MACE-MPA-0 (machine-learned potential) predicts that LiO6Pb2Sc (space group P-31m) has a bulk modulus B_0 of 123 GPa.

MACE-MPA-0 (machine-learned potential) predicts that C3Nb2Ta2Ti2 (space group C2/m) has a bulk modulus B_0 of 214 GPa.

HSE06+D3(BJ) gives R-Nb2O5 (space group C2/m) a bulk modulus B_0 of 171 GPa.

MACE-MPA-0 (machine-learned potential) predicts that V3Ni4 (space group I4/mmm) has a bulk modulus B_0 of 187 GPa.

PBEsol gives Li3Tl (space group Fm-3m) a bulk modulus B_0 of 26 GPa.

PET-OMat-S (machine-learned potential) predicts that Sc4GeSe3 (space group Cmmm) has a bulk modulus B_0 of 77 GPa.

MACE-MPA-0 (machine-learned potential) predicts that Ta3MoW2C3 (space group P3m1) has a bulk modulus B_0 of 306 GPa.

PET-OMat-S (machine-learned potential) gives Mg2Pt4Si3Ta (space group P-4m2) a bulk modulus B_0 of 145 GPa.

PET-OMat-S (machine-learned potential) predicts that CdGaSbSe (space group R3m) has a bulk modulus B_0 of 42 GPa.

PBEsol gives Al5Zn (space group Cmmm) a bulk modulus B_0 of 83 GPa.

r2SCAN predicts that AgCHfNb (space group P2/m) has a bulk modulus B_0 of 149 GPa.

SevenNet-0 (machine-learned potential) predicts that Y3Co7Ir2 (space group R-3m) (remark: doubtful: the cell is unstable against strain in DFT) has a bulk modulus B_0 of 125 GPa.

PET-MAD-S 1.6 (machine-learned potential) predicts that F6Fr2Ni (space group Fm-3m) has a bulk modulus B_0 of 30 GPa.

PBEsol predicts that CsCl-type InLa (on the lattice of MgLa) has a bulk modulus B_0 of 52 GPa.

PBEsol predicts that ClLuO4Sb2 (space group P4/mmm) has a bulk modulus B_0 of 89 GPa.

Experiment gives FeV (Pm-3m) a bulk modulus of 176 GPa (ultrasonic pulse-echo). PET-OMat-S (machine-learned potential) gives FeV (space group Imma) a bulk modulus B_0 of 147 GPa.